DFT results

We ran DFT-r2SCAN on SnGe2S4O2 in P1 and found that its density is 3.581 g/cm^3, its mean distance to the closest neighbouring atom is 1.990 Å, its unit cell dimension a is 5.601 Å, its lattice parameter b is 5.878 Å, its lattice constant c is 6.769 Å and its average bond length from O to its 2 closest atoms is 1.824 Å.
When wurtzite gallium phosphide in P6_3mc is calculated with DFT-PBE, the average volume per atom is 20.8 Å3/atom. When GaP (F-43m) is measured, the volume is 20.24 Å³/atom (diffraction).
When a (11-20)-oriented InAl2P2As surface in P3m1 (6.0 Å film) is calculated with DFT-r2SCAN, the electron affinity (EA) is 4.89 eV.
When the v_Se⁰ defect (site 4 of 6) in a sheet of BiSb3Se6 (20-atom cell) is calculated with DFT-PBEsol (remark: doubtful), the net spin magnetization integrated over the cell is 0.206 Bohr magnetons and the maximum atom-resolved spin moment is 0.038 Bohr magnetons.